Task: estimate the EAM (force field) result for Fe3Co2Ni7 (Pmm2) (+2.4% biaxial strain in the (001) plane).
Answer: volume 11.2 Å³ per atom

Q: What does MACE-MPA-0 (machine-learned potential) give for BaPbSn₂O₆ (I4̄2m, No. 121)?
A: The volume is 14.3 Å³ per atom.

Q: What does PET-OMat-S (machine-learned potential) give for ordered Mg₀.₅Zn₀.₅O (R3m, No. 160) (at 3 GPa)?
A: The volume is 12.0 Å³ per atom.

Task: estimate the DFT (LDA) result for RbZn₄As₃ (P4/mmm, No. 123) ((001)-plane biaxial strain: -1.5%).
Answer: volume 20.6 Å³ per atom
Experiment gives unstrained RbZn4As3 (P4/mmm) a volume of 22.52 Å³/atom (200 K, diffraction).